First-principles data

* Ga₄AgRu₂ (I4/mmm): HSE06 calculated energy band gap 0.00 eV
* GaLiPdBa (R3m): PBEsol (remark: without LO-TO splitting) ω_max(Γ) 372 cm^-1
* In2PbBr2I2 (C2/m), +0.8% biaxial strain in the (100) plane: CHGNet 0.3.0 (machine-learned potential) E(ε) − E(0) 0.164 meV per atom, mean in-plane stress (negative in compression) 0.083 GPa
* Sc3AlN4 (C2/m), +1.5% biaxial strain in the (001) plane, other dimensions held: PET-MAD-S 1.6 (machine-learned potential) E(ε) − E(0) 7.498 meV per atom, mean in-plane stress (negative in compression) 7.289 GPa
* PdRb₂F₃Cl (Amm2): PBEsol lowest Γ-point phonon frequency excluding acoustic modes (imaginary reported as negative) 66.77 cm^-1, average ε∞ 2.549, orientationally averaged refractive index in the long-wavelength limit 1.597
* Gd3AlC (Pm-3m): SevenNet-l3i5 (machine-learned potential) lowest Γ-point phonon frequency excluding acoustic modes (imaginary reported as negative) 70.18 cm^-1
* PbSnNb₁₀ (C2/m), -1.5% uniaxial deformation along [100]: HSEsol density of states N(E) averaged over approximately EF ± 0.4 eV 0.619 states/eV per atom, E(ε) − E(0) 1.907 meV per atom, applied uniaxial stress (σ > 0 for tension) -2.128 GPa
* VMo₂NbSi₄ (Pmm2): AM05 density of states N(E) averaged over approximately EF ± 0.2 eV 0.599 states/eV per atom
* TiNH (F4̄3m): r2SCAN heat of formation -1.01 eV per atom
* AlCuPtIr (Pmmm): SCAN density of states N(E) averaged over approximately EF ± 0.2 eV 0.442 states/eV per atom, average Fermi velocity 4.030 10⁵ m/s
* LiH₂N (Cm): HSE06 V/N 8.2 Å³/atom; vs experiment: LiH2N (I-4): volume 8.15 Å³/atom (diffraction)
* PtMoTa₂ (Fm3̄m): r2SCAN V/N 16.6 Å³/atom
* VMo3Cu4Al4 (I4mm), at 4 GPa: MN15-L density of states N(E) averaged over approximately EF ± 0.4 eV 0.442 states/eV per atom
* V₂SSeTe₂ (R3m): r2SCAN+rVV10 density of states N(E) averaged over approximately EF ± 0.2 eV 0.203 states/eV per atom, spin polarization near the Fermi level 82.48 %, largest on-site spin moment 1.199 Bohr magnetons
* wurtzite ZnTe (P63mc), +3% uniaxial strain along [0001]: HSE06 calculated energy band gap 2.04 eV; vs experiment: ZnTe (P63mc): band gap 2.3 eV (nanostructure, micro-photoluminescence of single nanowires at room temperature)
* AuPd₄La (Cmmm): HSE06 calculated energy band gap 0.00 eV
* In5AsSb4 (I-4): PBEsol (remark: without LO-TO splitting) ω_max(Γ) 203 cm^-1
* Ni₄Fe (Immm), +3% (100) biaxial strain, out-of-plane dimension fixed: HSE06 density of states N(E) averaged over approximately EF ± 0.2 eV 0.401 states/eV per atom, spin polarization near the Fermi level -37.12 %, largest on-site spin moment 3.397 Bohr magnetons, E(ε) − E(0) 21.16 meV per atom, mean in-plane stress (negative in compression) 8.980 GPa
* Ru2IrNi2Al5 (P4mm), +3% uniaxial strain along [100], other dimensions held: r2SCAN λep 0.280, electron mean free path (EMFP) at 300 K 12.06 nm
* Ag5BrI4 (I4/mmm), +2% biaxial strain in the (110) plane, other dimensions held: PBEsol (remark: without LO-TO splitting) ω_max(Γ) 110 cm^-1
* Al4NAs3 (Pmm2): r2SCAN lowest Γ-point phonon frequency excluding acoustic modes (imaginary reported as negative) 91.70 cm^-1
* MgZn2Te3 (P31m): PBEsol V/N 29.7 Å³/atom
* lanthanum dititanate (C2/m): G0W0+BSE (remark: doubtful) lowest direct exciton binding energy 1.154 eV, spectral position of the lowest-energy bright exciton 5.065 eV, refractive index at λ = 589 nm from the Bethe–Salpeter equation 2.028
* RhO₂F₆ (P1̄): MACE-MPA-0+D3(BJ) (machine-learned potential) V/N 16.0 Å³/atom; vs experiment: volume 12.90 Å³/atom (diffraction)